Simulation summary

When strontium indium aluminum oxide (Sr2InAlO5) [P21/c] is calculated with r2SCAN, the magnetic moment is 0.00 μB/atom.

We ran r2SCAN on platinum gallium aluminum oxide (PtGaAlO5) [C2/m] and found that its magnetic moment is 0.00 μB/atom.

When Na2Co(CO3)2 [R-3] is calculated with r2SCAN+U, the magnetic moment is 0.00 μB/atom.

We ran PBEsol on Heusler Co2ZrSn and found that its magnetic moment is 0.50 μB/atom. When it is measured, the saturation moment per atom is 0.4525 μB.

We ran r2SCAN on the Ta-Nb compound TaNb2 [I4/mmm] and found that its magnetic moment is 0.00 μB/atom.

We ran r2SCAN on the Y-Fe-Ni compound Y2FeNi9 [Immm] and found that its magnetic moment is 0.51 μB/atom.

We ran r2SCAN+rVV10 on ordered Mg0.8Hg0.2O [P21/m] and found that its magnetic moment is 0.00 μB/atom.

When zinc indium aluminum nitride (Zn3InAlN4) [Pbca] is calculated with r2SCAN, the magnetic moment is 0.00 μB/atom.

We ran r2SCAN on manganese aluminum osmium oxide (MnAlOsO6) [P-421m] and found that its magnetic moment is 0.00 μB/atom.

When Rb10MoAs14O2S2I2 [P1] is calculated with r2SCAN+rVV10, the magnetic moment is 0.00 μB/atom.

When tungsten ruthenium silicide (WRu40Si39) [I4/m] is calculated with r2SCAN, the magnetic moment is 0.00 μB/atom.

When GeNbO [P-421m] is calculated with r2SCAN (remark: the magnetic order is undecided), the magnetic moment is 0.03 μB/atom.

When manganese uranium oxide (MnUO4) [Imma] is calculated with r2SCAN+U, the magnetic moment is 0.83 μB/atom.

We ran r2SCAN+rVV10 on IrAsS3 [P63mc] and found that its magnetic moment is 0.00 μB/atom.

We ran r2SCAN on strontium magnesium oxide (Sr2Mg3O5) [P-1] and found that its magnetic moment is 0.00 μB/atom.

When FeCoGe2 [Cmmm] is calculated with r2SCAN, the magnetic moment is 0.35 μB/atom.

We ran r2SCAN+rVV10 on the Li-Bi compound LiBi2 [C2/m] and found that its magnetic moment is 0.00 μB/atom.

When Sr2ZnSeO6 [I4/m] is calculated with r2SCAN, the magnetic moment is 0.00 μB/atom.

When ordered NiSe0.5S0.5 [P-4] is calculated with r2SCAN+rVV10, the magnetic moment is 0.00 μB/atom.

When ScWCu2C [C2/m] is calculated with r2SCAN, the magnetic moment is 0.00 μB/atom.

When the Co-Ni compound Co2Ni [Pnma] is calculated with PBEsol, the magnetic moment is 1.30 μB/atom.

We ran r2SCAN+U+rVV10 on FeWO4Cl [P4/nmm] and found that its magnetic moment is 0.00 μB/atom.

When magnesium manganese tungsten nitride (Mg2MnWN4) [P63/mmc] is calculated with r2SCAN, the magnetic moment is 0.00 μB/atom.

When BiFeInTe4 [P4/nmm] is calculated with r2SCAN+rVV10, the magnetic moment is 0.00 μB/atom.